Computed values

Within GFN1-xTB (tight binding), zinc-blende AlP (space group F-43m) is found to have a volume of 21.5 Å³/atom. cubic Zn4SO3 (space group P-43m, #215) was studied in PET-OMAD-S (machine-learned potential), where its bulk modulus equals 120 GPa. Within AM05, trigonal ScAgSe2 (space group P-3m1, #164) (+1.5% biaxial strain parallel to (0001)) is found to have an electron effective mass of 0.51 m_e. Within PBEsol+D3(BJ), LiBSiO4 (space group I-4) is found to have a calculated band gap of 6.51 eV. Measurements on Ti (P63/mmc) find a plasma energy of 2.52 eV (Drude fit by eye to infrared optical constants). alpha-Ti (space group P63/mmc, #194) was studied in AM05, where its density of states within about 0.2 eV of the Fermi level equals 1.082 states/eV per atom, its mean Fermi velocity equals 2.715 10⁵ m/s, its Drude plasma energy (mean over directions) equals 3.910 eV, its Drude plasma energy (in the basal plane) equals 3.875 eV, its Drude plasma energy (along c) equals 3.979 eV and its resistivity times mean free path, ρλ (mean over directions) equals 11.43 10⁻¹⁶ Ω m². Within DFT (r2SCAN), cubic Ir2Sb (space group Fm-3m, #225) is found to have an elastic Debye temperature of 273.4 K. rutile-type OsO2 (-1.5% biaxial strain parallel to (110)) was studied in DFT (PBE), where its calculated band gap equals 0.00 eV. Within PET-OMAD-S (machine-learned potential), trigonal SrGaGeH (space group P3m1, #156) is found to have a bulk modulus of 49 GPa. Within PET-OMAD-S (machine-learned potential), fluorite-type LuH2 (space group Fm-3m) is found to have a bulk modulus of 110 GPa. Within DFT (PBEsol), CdZnSe2 (space group P-4m2) (at 2 GPa) is found to have a change in volume of -3.106 %. β-brass (CuZn) (+2% biaxial strain parallel to (111)) was studied in DFT (PBE), where its resistivity times mean free path, ρλ (in the basal plane) equals 7.439 10⁻¹⁶ Ω m², its resistivity times mean free path, ρλ (along c) equals 7.320 10⁻¹⁶ Ω m², its energy relative to the unstrained cell equals 7.176 meV/atom and its mean in-plane stress, positive in tension equals 4.449 GPa. rock-salt HfC (space group Fm-3m, #225) was studied in DFT-LDA, where its volume equals 12.0 Å³/atom.